Computed values

PET-OMAD-S (machine-learned potential) predicts that Nb2B (space group R-3m) has a cell volume per atom of 13.9 Å3/atom.

Stillinger-Weber (force field) gives Hg4Se2STe (space group Amm2) a cell volume per atom of 28.6 Å3/atom.

r2SCAN+rVV10 predicts that tetragonal SrTa2O6 (space group P4/mmm) has a cell volume per atom of 13.6 Å3/atom. Measurements on SrTa2O6 (Pnma) find a volume of 13.12 Å³/atom (diffraction).

DFT-LDA gives Sn2GeSi5 (space group Cmm2) a cell volume per atom of 22.8 Å3/atom.

DFT-LDA gives cubic YNi4Cu (space group F-43m) a cell volume per atom of 12.5 Å3/atom.

r²SCAN gives hexagonal SrGa2P2 (space group P6_3/mmc) a cell volume per atom of 22.4 Å3/atom.

r²SCAN predicts that hexagonal Y4C2SbP (space group P-6m2) has a cell volume per atom of 21.0 Å3/atom.

DFT-LDA predicts that CaScLi2Ga2 (space group P-3m1) has a cell volume per atom of 19.3 Å3/atom.

GGA-PBEsol predicts that monoclinic Sr2PbSnO6 (space group P2_1/c) (at 4 GPa) has a cell volume per atom of 13.6 Å3/atom.

GGA-PBEsol gives rhombohedral In4Al3Sb4As3 (space group R3m) a cell volume per atom of 29.4 Å3/atom.

HSE gives Pt (+3% uniaxial strain along [001]) a cell volume per atom of 15.2 Å3/atom. Experimentally, unstrained Pt (Fm-3m) has a volume of 15.08 Å³/atom (diffraction).

DFT-LDA predicts that tetragonal Mg2ScAg (space group P4mm) has a cell volume per atom of 19.5 Å3/atom.

GGA-PBEsol gives orthorhombic InAl2Bi3 (space group Imm2) a cell volume per atom of 33.8 Å3/atom.

HSE gives rhombohedral ordered Cd0.25Hg0.75Se (space group R3m) (at 0.5 GPa) a cell volume per atom of 29.1 Å3/atom.

DFT-LDA gives Sc3ZnAl2 (space group P4/mmm) (-1.5% biaxial strain in the (110) plane) a cell volume per atom of 17.4 Å3/atom.

PET-OMAD-S (machine-learned potential) gives tetragonal Sc3ZnGa2 (space group P4/mmm) a cell volume per atom of 18.0 Å3/atom.